{"compound": "CH3SiNO", "space_group": "#62", "system": "+1% biaxial strain in the (001) plane", "method": "DFT-LDA", "calculated band gap [eV]": 5.42}
{"compound": "ordered Hf0.25Zr0.75S1.5Se0.5", "space_group": "#166", "method": "MACE-MPA-0+D3(BJ) (machine-learned potential)", "lowest optical phonon at the zone centre (negative if imaginary) [cm⁻¹]": 44.69}
{"compound": "AlPd8", "space_group": "#139", "method": "WC", "remark": "doubtful", "density of states within about 0.2 eV of the Fermi level [states/eV per atom]": 1.065}
{"compound": "AlB2-type ZrB2", "space_group": "P6/mmm", "method": "WC", "density of states within about 0.2 eV of the Fermi level [states/eV per atom]": 0.109}
{"compound": "Mo3Ni2O8", "space_group": "#186", "system": "+2% biaxial strain in the (0001) plane, other dimensions held", "method": "PBEsol+DMFT", "remark": "doubtful: a label or description may not fit the structure that was computed", "calculated band gap [eV]": 0.64, "expt.": "unstrained Mo3Ni2O8 (polar hexagonal A2Mo3O8 (kamiokite type), P63mc): band gap = 1.7 eV (single crystal, optical transmittance)"}
{"compound": "V3TiSi2C6", "space_group": "#156", "method": "MACE-MPA-0 (machine-learned potential)", "bulk modulus [GPa]": 164}
{"compound": "NiPt2Co3", "space_group": "#156", "method": "HSE06 hybrid DFT", "density of states within about 0.2 eV of the Fermi level [states/eV per atom]": 0.316, "spin polarisation near the Fermi level [%]": -15.21, "largest spin moment on one atom [μB]": 2.294}
{"compound": "BaBi2HfO6", "space_group": "R3", "method": "DFT (PBEsol)", "remark": "doubtful: the cell is unstable against strain in DFT", "elastic constant C44 [GPa]": 28.16, "Poisson's ratio (Hill average)": 0.440, "longitudinal speed of sound in a polycrystal [km/s]": 3.680, "transverse speed of sound in a polycrystal [km/s]": 1.206, "elastic Debye temperature [K]": 162.2}
{"compound": "LiNiLa2Ge4", "space_group": "#38", "method": "r2SCAN meta-GGA", "lattice constant a [Å]": 4.222, "lattice constant b [Å]": 4.341, "lattice constant c [Å]": 17.40, "density [g/cm³]": 6.603, "mean distance to the nearest neighbour [Å]": 2.607}
{"compound": "Al2CrTa3C2", "space_group": "#156", "system": "+3% biaxial strain in the (0001) plane", "method": "SevenNet-l3i5 (machine-learned potential)", "energy relative to the unstrained cell [meV/atom]": 21.91, "mean in-plane stress, positive in tension [GPa]": 8.092}
{"compound": "Mn2As2O7", "space_group": "C2/m", "system": "spins ferromagnetic", "method": "r2SCAN meta-GGA", "largest spin moment on one atom [μB]": 4.563}
{"compound": "ordered RbO2I0.25Cl0.75", "space_group": "#44", "system": "-1% uniaxial strain along [010]", "method": "r2SCAN meta-GGA", "calculated smallest direct gap [eV]": 1.930}
{"compound": "BiYO2Se", "space_group": "#63", "system": "+1.2% biaxial strain in the (100) plane", "method": "DFT (PBEsol)", "volume [Å³ per atom]": 17.9}
{"compound": "In2Au3Co3", "space_group": "#6", "method": "DFT (PBEsol)", "formation energy [eV per atom]": 0.13}
{"compound": "9R-zinc sulphide", "method": "HISS", "electron effective mass [electron masses]": 0.21, "expt.": "ZnS (hexagonal (C6v)): electron mass = 0.28 m_e (single crystal)"}
{"compound": "ε-nickel nitride", "method": "PET-MAD-S 1.6 (machine-learned potential)", "volume [Å³ per atom]": 9.6}